How well do first-principles methods describe HoAu2 (I4/mmm)?

Lattice constant c: calculated: DFT-PBE 9.031 Å; rev-vdW-DF2 8.969 Å; vdW-DF2 9.302 Å; revPBE 9.091 Å; r2SCAN+D3 8.921 Å; DFT-PBEsol 8.891 Å; DFT (LDA) 8.799 Å; MS2 8.892 Å; SCAN 8.874 Å; DFT (r2SCAN) 8.955 Å; PBE0 8.991 Å; OFR2 8.894 Å; HSEsol 8.888 Å; hybrid DFT (HSE06) 8.98 Å | measured: 8.94 Å (MoSi2 type); 8.934 Å (CaC2 type); 8.942 Å (diffraction)
Lattice constant a: calculated: DFT (LDA) 3.624 Å; HSEsol 3.659 Å; PBE0 3.701 Å; DFT-PBEsol 3.662 Å; hybrid DFT (HSE06) 3.703 Å; DFT-PBE 3.729 Å; optB86b-vdW 3.689 Å; revTPSS 3.658 Å; DFT (r2SCAN) 3.701 Å; rVV10 3.757 Å; revPBE+D3 3.65 Å; OFR2 3.673 Å; r2SCAN+D4 3.686 Å; r2SCAN+D3 3.674 Å | measured: 3.676 Å (CaC2 type)
Volume: calculated: r2SCAN+rVV10 20.08 Å³/atom; DFT (LDA) 19.26 Å³/atom; vdW-DF2 23.19 Å³/atom; vdW-DF3-opt2 20.31 Å³/atom; hybrid DFT (HSE06) 20.53 Å³/atom; DFT (r2SCAN) 20.47 Å³/atom; OFR2 20 Å³/atom; PET-OMat (a learned potential that was trained on PBE), at its own relaxed structure and not DFT's 20.91 Å³/atom; PBE0 20.52 Å³/atom; MS2 19.85 Å³/atom; rev-vdW-DF2 20.4 Å³/atom; DFT-PBEsol 19.86 Å³/atom; DFT-PBE 20.96 Å³/atom; LAK 21.84 Å³/atom | measured: 20.15 Å³/atom (diffraction)